Calculations on Sc2SnC MAX phase with r2SCAN+rVV10 yield an enthalpy of formation of -0.8 eV atom⁻¹.
With r2SCAN+rVV10, we obtain for rubidium copper tantalum sulfide (Rb2CuTaS4) (Fddd) an enthalpy of formation of -1.3 eV atom⁻¹.
Calculations on hafnium titanium nitride (HfTiN2) (R-3m) with r2SCAN meta-GGA yield an enthalpy of formation of -1.9 eV atom⁻¹.
Calculations on SbOCl (P21/c) with r2SCAN meta-GGA yield an enthalpy of formation of -1.3 eV atom⁻¹. When SbOCl (P21/c) is measured, the formation enthalpy is -380.7 kJ/mol (monoclinic, 298 K).
Calculations on the Pd-Hg-Cd compound Pd3HgCd2 (P4/mmm) with DFT (PBEsol) yield an enthalpy of formation of -0.4 eV atom⁻¹.
With r2SCAN meta-GGA, we obtain for β-gallium oxyhydroxide an enthalpy of formation of -1.7 eV atom⁻¹. Experimentally, GaO(OH) (Pnma) has a formation enthalpy of -705.1 kJ/mol, or -1.827 eV/atom (powder, from solubility measurements and heat-capacity entropy).
Calculations on the Cs-Rb-Ag-Au compound Cs3RbAgAu3 (R-3m) with r2SCAN+rVV10 yield an enthalpy of formation of -0.2 eV atom⁻¹.
With r2SCAN+rVV10, we obtain for sodium calcium tantalum oxide (Na2Ca2Ta3O10) (I4/mmm) an enthalpy of formation of -3.0 eV atom⁻¹.